Crystal & Symmetry & System & Functional & Remark & Result & experiment \\
\hline
PuNa3O4 & Fmmm, orthorhombic & (001) biaxial strain, ε = +3.6% & PBE0 & - & largest local magnetic moment (spin contribution) 2.750 μ_B; strain energy 13.67 meV/atom; average in-plane stress (tensile positive) 4.431 GPa & - \\
Mo2W3Nb3 & Cmm2, orthorhombic & - & r²SCAN & - & DOS within ~0.2 eV of EF 0.561 states/eV per atom & - \\
PbMg2Cl6 & P-31m, trigonal & (0001) biaxial strain, ε = +1.5% & GGA-PBEsol & doubtful & hole effective mass mh* harmonically averaged over directions 1.185 m0 & - \\
C28H12F4N4O2S2 & P-1, triclinic & - & r2SCAN+D3(BJ) & - & unit-cell edge length b 7.872 Å; cell parameter along the c axis 11.54 Å; calculated density 1.681 g/cm^3; mean nearest-neighbour distance 1.237 Å; shortest N–neighbor distance in the first coordination shell 1.157 Å; longest N bond length in the first coordination shell 1.158 Å & a = 7.971, b = 11.72, c = 7.066 Å (single crystal, 298 K, single-crystal X-ray diffraction, on the paper's own axes) \\
anticotunnite lithium oxide & - & (100) biaxial strain, ε = -3% & HSE06 & - & unit cell dimension a 5.102 Å; unit-cell edge length b 2.993 Å; cell parameter along the c axis 5.640 Å; calculated density 2.305 g/cm^3; mean nearest-neighbour distance 1.903 Å; shortest Li–neighbor distance in the first coordination shell 1.881 Å & unstrained Li2O (Fm-3m): density 2013 kg/m³, or 2.013 g/cm³ (298 K) \\
IrCuNi2Al4 & R-3m & - & LDA & - & mean atomic volume 12 Å3/atom & - \\
BaAg5 & P6/mmm & - & LDA & - & DOS within ~0.2 eV of EF 0.512 states/eV per atom & - \\
orthorhombic tridymite (silica) & C2221, orthorhombic & uniaxial strain ∥ [100]: -1% & GGA-PBEsol & - & unit cell dimension a 4.952 Å; unit-cell edge length b 8.872 Å; cell parameter along the c axis 8.295 Å; calculated density 2.190 g/cm^3; mean nearest-neighbour distance 1.615 Å; shortest Si–neighbor distance in the first coordination shell 1.610 Å & SiO2 (C2221): a = 5.034, b = 8.755, c = 8.212 Å (diffraction, on the paper's own axes); unstrained SiO2 (α-tridymite, C2221): density 2.26 g/cm³ (natural mineral) \\